crystal  symmetry  case  functional  volume [Å³/atom]  experimental value
RbBaH3  R-3  -  r²SCAN+rVV10  25.5  -
AsTe3  P21/m  no spin  r²SCAN+rVV10  28.9  -
In2CdTe2O10  P4_2/mnm, no. 136  -  HSE06+D3  12.2  -
MgBeSe2  Pna21  -  r²SCAN+rVV10  21.2  -
NaCl-type TlI  -  -  r2SCAN  43.8  TlI (Pm-3m): volume 36.99 Å³/atom (diffraction)
Ca4AsCl5  Immm  -  r²SCAN+rVV10  26.0  -
SrHCl  P4/nmm, no. 129  -  r2SCAN  19.6  volume 19.50 Å³/atom (diffraction)
In2Ge3Te3O18  R32  -  r2SCAN  11.9  -
PaAcO4  Cmc2_1, no. 36  -  r²SCAN+rVV10  16.8  -
K4Na5Lu9O18  C2/m  -  PBEsol  14.0  -
Tm2(CN2)3  C2/m  -  r2SCAN  12.1  -
Cd2Rh2U  I4/mmm, no. 139  -  r2SCAN  18.7  -
Pt2BaCs  Pmmn, no. 59  -  PBE  34.1  -
TlGeF7  P2/m  -  r²SCAN+rVV10  13.1  -
Ru2BaGe2  I4/mmm, no. 139  -  r2SCAN  21.3  -
Cu4KCsSi2  P6_3/mmc, no. 194  -  r²SCAN+rVV10  22.5  -
Ta2CuLiS4  R-3m, no. 166  -  r2SCAN  16.7  -
InZn2LiO4  I-4, no. 82  -  r²SCAN+rVV10  12.2  -
Be5CN2  I-4m2, no. 119  -  r2SCAN  6.8  -
CuBaP  P6_3/mmc, no. 194  -  PBE  23.6  -
La3C2O2  I4/mmm  -  r²SCAN+rVV10  17.6  -
BaSnF4  P4/nmm  -  r²SCAN+rVV10  16.7  -
Al2Nb2Si2H  P1, no. 1  -  r2SCAN  13.6  -
Pt3CuB  P3m1  -  r2SCAN  13.1  -
ZnTiV2O8  C2/m  -  r2SCAN  12.1  -
NaBa2VO5  P21/m  -  r2SCAN  16.6  -
CaLi  Pm-3m, no. 221  -  PBE  31.4  -
TlSbO2  C2/m, no. 12  -  r²SCAN+rVV10  20.0  -
Al3AuIr5Zr  P4/mmm, no. 123  -  r2SCAN  14.6  -
InMg2AgTe4  Pc, no. 7  -  r2SCAN  34.0  -
Al3Ir3La2  P4/nmm, no. 129  -  r2SCAN  19.8  -
Hf2N2Po  P6_3/mmc, no. 194  -  r²SCAN+rVV10  16.8  -